First-principles data

Hf₃Cr₂C₂N₃ (R3m), point defect S_N (site 1 of 3), 1 in every 12 substituted by PBEsol → a 3.171 Å, unit-cell edge length c 36.91 Å, average of the 6 shortest interatomic distances from the doping site 2.422 Å, atomic volume change ΔΩ/Ω0 2.526 %
CdBr2, sheet by HSE06 → a 4.033 Å, thickness excluding van der Waals radii 3.095 Å
pucherite (bismuth vanadium tetraoxide) by HSE06 → a 5.021 Å, cell length b 12.00 Å, unit-cell edge length c 5.340 Å, density ρ 6.689 g/cc, average distance from each atom to its closest neighbor 1.807 Å, average distance d_avg from Bi to the 8 nearest atoms 2.485 Å [experiment: a = 5.052, b = 12.003, c = 5.328 Å (diffraction, on the paper's own axes), density 6.63 g/cm³ (pucherite, calculated from unit cell, X-ray)]
Hf₂ZrTi₅N₈ (R3m), point defect Cr_Ti (site 4 of 5), 20% Cr substitution by PBEsol → a 3.069 Å, unit-cell edge length c 59.01 Å, average of the 6 shortest interatomic distances from the doping site 2.076 Å, atomic volume change ΔΩ/Ω0 -1.221 %
beryllium telluride (P4₂/mnm), point defect S_Te, 1 in every 16 substituted by r2SCAN → a 6.820 Å, unit-cell edge length c 3.979 Å, average of the 4 shortest interatomic distances from the doping site 2.182 Å, atomic volume change ΔΩ/Ω0 -2.645 %
Ga₃AlP₂As₂ (Pm) by r2SCAN → a 5.560 Å, cell length b 3.933 Å, unit-cell edge length c 7.869 Å
In₂Al₄P₃Sb₃ (P3m1), point defect Zn_In (next to 3 P and 1 Sb), 1 in every 8 substituted by PBEsol → a 4.160 Å, unit-cell edge length c 20.69 Å, average of the 4 shortest interatomic distances from the doping site 2.458 Å, atomic volume change ΔΩ/Ω0 -1.532 %
CdZn₃Se₃Te (R3m), point defect Ga_Cd, 1 in every 4 substituted by r2SCAN → a 8.369 Å, unit-cell edge length c 10.11 Å, average of the 4 shortest interatomic distances from the doping site 2.589 Å, atomic volume change ΔΩ/Ω0 -0.277 %
Cu₇Sn (Fm3̄m), point defect Bi_Sn, 1 in every 4 substituted by r2SCAN → a 7.455 Å, average of the 12 shortest interatomic distances from the doping site 2.679 Å, atomic volume change ΔΩ/Ω0 1.381 %
K2HfH6 (P-62m), Rb substituting for K, 16.7% Rb by HSE06 → a 6.394 Å, unit-cell edge length c 3.276 Å, average of the 9 shortest interatomic distances from the doping site 2.766 Å, atomic volume change ΔΩ/Ω0 1.878 %
Ti4RuAlN2 (P-6m2) by r2SCAN → a 2.954 Å, unit-cell edge length c 13.34 Å, density ρ 5.724 g/cc, average distance from each atom to its closest neighbor 2.243 Å, shortest nearest-neighbor distance 2.071 Å
GaSH (P1), point defect Al_Ga (site 2 of 2), 1 in every 8 substituted by r2SCAN+D3(BJ) → a 3.576 Å, cell length b 3.576 Å, unit-cell edge length c 10.19 Å, average of the 4 shortest interatomic distances from the doping site 2.336 Å, atomic volume change ΔΩ/Ω0 0.203 %
Sc₃Ir₂Co (Cmmm) by r2SCAN → a 4.509 Å, cell length b 13.52 Å, unit-cell edge length c 6.398 Å, density ρ 9.845 g/cc, average distance from each atom to its closest neighbor 2.745 Å, shortest nearest-neighbor distance 2.728 Å
W₄C₃ (R3̄m) by r2SCAN → a 3.022 Å, unit-cell edge length c 29.91 Å
HfPt₂SSe₅ (P3m1), point defect Te_Se (site 5 of 5), 1 in every 20 substituted by r2SCAN+D3(BJ) → a 3.704 Å, unit-cell edge length c 16.91 Å, average of the 3 shortest interatomic distances from the doping site 2.858 Å, atomic volume change ΔΩ/Ω0 0.781 %
La₃Rh₂AgIn₃ (P31m) by PBEsol → a 7.556 Å, unit-cell edge length c 4.205 Å